First-principles data

- zirconium bismuth antimonide (Zr2BiSb) [R3m], uniaxially strained by -1.5% along [0001]: HISS density of states N(E) averaged over approximately EF ± 0.2 eV 0.172 states/eV per atom, average electron speed at the Fermi level 3.199 10⁵ m/s
- ZrIrAuAl intermetallic [F-43m]: HSE12s V/N 17 Å³ per atom
- gallium oxide [R3m]: GGA-PBEsol V/N 10 Å³ per atom; vs experimental value: Ga2O3 (C2/m): volume 10.44 Å³/atom (273 K, diffraction)
- indium gallium phosphide (In2Ga5P7) [I-4m2]: PET-OMAD-S (machine-learned potential) ΔHf -0.3 eV atom⁻¹
- yttrium gallium aluminum nitride (Y2Ga2AlN5) [R3m]: LC-ωPBE V/N 14 Å³ per atom
- KHBr2 [I4/mcm]: r²SCAN+D3(BJ) hole effective mass mh* harmonically averaged over directions 1.040 mₑ
- antimony phosphide [P-3m1]: HSE06+D3(BJ) density of states N(E) averaged over approximately EF ± 0.4 eV 0.136 states/eV per atom
- MoBr3 [C2/m], on the lattice of MoCl3: HSE maximum site-projected spin moment 2.071 μB
- AuCrS2 [R-3m]: r²SCAN50 maximum site-projected spin moment 3.032 μB
- Mg4Cd2TeSe5 [P1]: PET-OMAD-S (machine-learned potential) V/N 28 Å³ per atom
- titanium vanadium carbide (TiVC) [I41md]: GGA-PBEsol V/N 12 Å³ per atom
- ordered Cd0.25Zn0.75S [Amm2], +1.6% equibiaxial strain in (001), other strain components zero: GGA-PBEsol energy difference ΔE with respect to the unstrained lattice 4.966 meV atom⁻¹, mean biaxial stress (tension positive) 2.344 GPa